Computed values

Crystal & Space group & System & Functional & Result & lab value \\
\hline
cubic CdBa2TeO6(110) slab & Fm-3m, #225 & 5.9 Å thick film & HISS+SOC & calculated lowest direct bandgap 3.242 eV & bulk CdBa2TeO6 (I4/m): band gap 3.3 eV (powder, diffuse reflectance) \\
hexagonal CuCaSb & P63/mmc, #194 & neutral Sb-site vacancy, calculated in a cell of 24 atoms & TPSS & N(E) within ~0.4 eV of E_F 0.231 states/eV per atom & - \\